{"compound": "B2 ruthenium aluminide", "method": "r²SCAN0", "formation energy [eV atom⁻¹]": -0.93, "lab value": "formation enthalpy = -124.1 kJ/mol (powder, direct synthesis calorimetry)"}
{"compound": "Ba2B6O9(OH)4", "space_group": "P21", "method": "PBE", "formation energy [eV atom⁻¹]": -2.27}
{"compound": "HoMnO3", "space_group": "P63cm", "method": "PBE", "formation energy [eV atom⁻¹]": -2.68}
{"compound": "Cs2CdSn3Se8", "space_group": "P212121", "method": "AM05", "formation energy [eV atom⁻¹]": -0.66}
{"compound": "defect chalcopyrite cadmium thiogallate", "space_group": "I4̄, tetragonal", "method": "r²SCAN0", "formation energy [eV atom⁻¹]": -0.92}
{"compound": "sodium ytterbium sulfide (NaYbS₂)", "space_group": "R3̄m, rhombohedral", "method": "r²SCAN, corrected for spin-orbit coupling", "formation energy [eV atom⁻¹]": -1.93}
{"compound": "AlB2-type terbium diboride", "method": "revTPSS", "formation energy [eV atom⁻¹]": -0.61}
{"compound": "thallium tetrathiophosphate (Tl₃PS₄)", "space_group": "Pnma, orthorhombic", "method": "HSE06, corrected for spin-orbit coupling", "formation energy [eV atom⁻¹]": -0.42}
{"compound": "LiBaB₉O₁₅", "space_group": "R3̄c, rhombohedral", "method": "HSE06", "formation energy [eV atom⁻¹]": -2.65}
{"compound": "Zn3In2S6", "space_group": "P3m1", "method": "revPBE+D3", "formation energy [eV atom⁻¹]": -0.66}
{"compound": "α-copper gallium oxide", "method": "vdW-DF3-opt2", "formation energy [eV atom⁻¹]": -1.46}
{"compound": "rock-salt BaTe", "space_group": "Fm-3m", "method": "SCAN", "formation energy [eV atom⁻¹]": -2.04, "lab value": "formation enthalpy = -266 kJ/mol (NaCl type (B1), 298 K)"}
{"compound": "Cs2ZnSn3Se8", "space_group": "P212121", "method": "r²SCAN+rVV10", "formation energy [eV atom⁻¹]": -0.80}
{"compound": "chiolite (Na₅Al₃F₁₄)", "method": "PBE", "formation energy [eV atom⁻¹]": -3.22, "lab value": "formation enthalpy = -7580 kJ/mol (298 K, thermochemical tables)"}
{"compound": "intermetallic ZrAu₂", "space_group": "I4/mmm, tetragonal", "method": "vdW-DF3-opt2", "formation energy [eV atom⁻¹]": -0.64}
{"compound": "KAsSe₂", "space_group": "Cc, monoclinic", "method": "HSE06", "formation energy [eV atom⁻¹]": -0.68}
{"compound": "YCd₄O(BO₃)₃", "space_group": "Cm, monoclinic", "method": "HSE06", "formation energy [eV atom⁻¹]": -2.12}
{"compound": "wüstite (iron(II) oxide)", "method": "optB88-vdW", "formation energy [eV atom⁻¹]": -1.10, "lab value": "formation enthalpy = -272 kJ/mol, or -1.41 eV/atom (wüstite, 298.15 K, actual composition about Fe0.95O)"}
{"compound": "barium zinc oxysulfide (BaZnOS)", "space_group": "Cmcm, orthorhombic", "method": "vdW-DF-cx", "formation energy [eV atom⁻¹]": -1.93}
{"compound": "haydeeite (Cu₃Mg(OH)₆Cl₂)", "method": "LDA", "formation energy [eV atom⁻¹]": -1.28}
{"compound": "rock salt lithium bromide", "space_group": "Fm3̄m, cubic", "method": "vdW-DF2", "formation energy [eV atom⁻¹]": -1.68, "lab value": "formation enthalpy = -350.2 kJ/mol (298 K, thermochemical tables)"}
{"compound": "niobium pentafluoride (NbF₅)", "space_group": "C2/m, monoclinic", "method": "r2SCAN", "formation energy [eV atom⁻¹]": -3.33, "lab value": "formation enthalpy = -3.1331 eV/atom (298 K)"}
{"compound": "chalcostibite copper antimony disulfide", "space_group": "Pnma, orthorhombic", "method": "vdW-DF-cx", "formation energy [eV atom⁻¹]": -0.29, "lab value": "formation enthalpy = -127 kJ/mol (at 298 K, by electromotive force measurements)"}
{"compound": "Ba2InSbSe5", "space_group": "Cmc21", "method": "r2SCAN", "formation energy [eV atom⁻¹]": -1.38}